DFT results

Within rev-vdW-DF2 on r²SCAN+rVV10 geometries, the reaction Si-O + HF → Si-F + H-O of one molecule with one Si-O bond in amorphous Si36O75H6 cell representing SiO2 with one OH per six silicon atoms (lowest found in a search over such bonds) (remark: the same calculation in r2SCAN+rVV10 missed its lab check on reaction energies; the glass is a bond-switching model) is found to have a reaction energy relative to the gas-phase molecule and the pristine glass (negative = exothermic) of -0.81 eV.

Within RPBE, D022 vanadium trialuminide (I4/mmm, No. 139) is found to have a unit-cell edge length a of 3.796 Å and a cell length c of 8.365 Å. Measurements on Al3V (I4/mmm) find a = 3.78, c = 8.321 Å (diffraction).